{"compound": "InGaAlAs3(0 1 0)", "space_group": "Imm2", "system": "film thickness 10.4 Å", "method": "PET-MAD-S 1.6 (machine-learned potential)", "γ_surf [J m⁻²]": 0.68}
{"compound": "low quartz (silicon dioxide)", "system": "(0001) face, film thickness 9.1 Å", "lab value": "SiO2 (amorphous): ionisation energy 9.4 eV", "method": "PBE+D4", "ionization energy [eV]": 8.36}
{"compound": "BiSbSe3", "space_group": "R3m", "system": "sheet, thickness of 2 layers", "method": "r²SCAN+D3(BJ)", "calculated band gap E_g [eV]": 0.56}
{"compound": "Sr2MgWO6", "space_group": "I4/m", "system": "(100) surface, 5.6 Å film", "method": "DFT-r2SCAN", "mean nearest-neighbour distance [Å]": 1.953, "z_max − z_min of the slab's atomic positions [Å]": 5.141, "shortest interatomic distance [Å]": 1.792}
{"compound": "WMnCo2P2", "space_group": "Pmn21", "system": "(100) surface, 3.5 Å film", "method": "SevenNet-l3i5 (machine-learned potential)", "γ_surf [J m⁻²]": 2.14}
{"compound": "lithium nickelate(0 0 1)", "space_group": "I41/amd", "system": "film thickness 6.2 Å", "method": "DFT-r2SCAN", "mean density of states in a window of roughly ±0.2 eV centred on E_F [states/eV per atom]": 0.493}
{"compound": "SnSiO4", "space_group": "Pmn21", "system": "(100) surface, 9.0 Å film", "method": "rev-vdW-DF2", "calculated minimum direct band gap [eV]": 0.277}
{"compound": "2H-copper indium oxide", "system": "neutral V_In, supercell size: 32 atoms", "method": "PBE+D3", "total spin magnetic moment of the cell [μB]": 3.061, "largest local magnetic moment (spin contribution) [μB]": 0.255}
{"compound": "titanium trialuminide", "space_group": "Cmmm", "system": "neutral Al_Ti, supercell size: 36 atoms", "method": "DFT-PBEsol", "mean density of states in a window of roughly ±0.4 eV centred on E_F [states/eV per atom]": 0.556}
{"compound": "MgBeO2(11-20)", "space_group": "P3m1", "system": "film thickness 10.5 Å", "method": "DFT-PBEsol", "electron affinity χ [eV]": 1.77}
{"compound": "Nb8N5", "space_group": "Cmmm", "system": "W_Nb (4-fold site), 1 out of 16", "method": "DFT-PBE", "ΔE_sub [eV]": 1.42}
{"compound": "LiSbSe2(0 1 0)", "space_group": "P21/m", "system": "film thickness 17.2 Å", "method": "DFT-PBE", "ionization energy [eV]": 4.84}
{"compound": "ordered In0.5Ga0.5S0.5Se0.5", "space_group": "P63mc", "system": "sheet, 1L", "method": "HSE06@PBE", "remark": "doubtful", "ionization energy [eV]": 6.31}
{"compound": "alpha-quartz germanium oxide", "space_group": "P3121", "lab value": "volume 13.54 Å³/atom (298 K, diffraction)", "method": "rigid-ion Morse (force field)", "volume per atom [Å³/atom]": 16.6}
{"compound": "Sc3B5As7P", "space_group": "Pm", "method": "PET-OMat-S (machine-learned potential)", "bulk elastic modulus [GPa]": 53}
{"compound": "TiSSe", "space_group": "P3m1", "system": "sheet, 1L", "method": "PBE+D3(BJ)", "mean nearest-neighbour distance [Å]": 2.454, "vertical height h between the lowest and highest atoms [Å]": 2.986, "a [Å]": 3.430}
{"compound": "ordered Na0.5Li0.5Ba2.5Ca0.5N", "space_group": "Amm2", "method": "DFT-PBEsol", "mean density of states in a window of roughly ±0.4 eV centred on E_F [states/eV per atom]": 0.763, "NaLiBa6N2–NaLiCa6N2 mixing energy (P-6m2 endmembers as reference) [meV atom⁻¹]": 8.970}
{"compound": "ordered CdSn0.5Ge0.5O3", "space_group": "R3", "system": "Sb_Ge, 1 out of 4", "method": "DFT-PBE", "remark": "doubtful: it includes the strain energy of another functional's geometry", "ΔE_sub [eV]": 0.73}
{"compound": "ordered AlP0.8As0.2", "space_group": "R3m", "method": "SevenNet-l3i5 (machine-learned potential)", "VRH shear modulus G [GPa]": 39.34, "isotropic Young's modulus in the Voigt–Reuss–Hill (VRH) scheme [GPa]": 101.9, "C11 [GPa]": 146.2, "C12 [GPa]": 57.89, "C13 [GPa]": 45.80, "C33 [GPa]": 153.8}
{"compound": "Li2GaPTe", "system": "(110) film, thickness ≈ 10 Å, indices referred to the ordered cell, Cu substituted for the outermost Li", "method": "revPBE", "remark": "doubtful", "mean density of states in a window of roughly ±0.2 eV centred on E_F [states/eV per atom]": 0.330}
{"compound": "AlRu", "system": "(110) film, approx. thickness 8 Å, Zr instead of the outermost Al", "method": "DFT (LDA)", "mean nearest-neighbour distance [Å]": 2.560, "vertical height h between the lowest and highest atoms [Å]": 6.718, "distance from a substituent to the closest unsubstituted atom of the slab [Å]": 2.570}
{"compound": "ordered Hf0.5Zr0.5O2", "space_group": "I-4m2", "system": "Y_Zr, 20% Y doping", "method": "DFT-r2SCAN", "a [Å]": 4.031, "lattice parameter c [Å]": 10.69, "average distance from the dopant site to its 6 nearest neighbors [Å]": 2.237, "lattice volume change on a per-atom basis [%]": 2.084}
{"compound": "ordered PbTe0.5S0.5", "space_group": "P4/mmm", "method": "DFT-PBE", "remark": "doubtful: the cell and its end members may not have kept one structure", "PbTe–PbS mixing energy (Fm-3m endmembers as reference) [meV atom⁻¹]": 81.92}
{"compound": "rocksalt zirconium mononitride", "system": "Hf_Zr, 1 out of 16", "method": "DFT-PBE", "mean density of states in a window of roughly ±0.4 eV centred on E_F [states/eV per atom]": 0.311}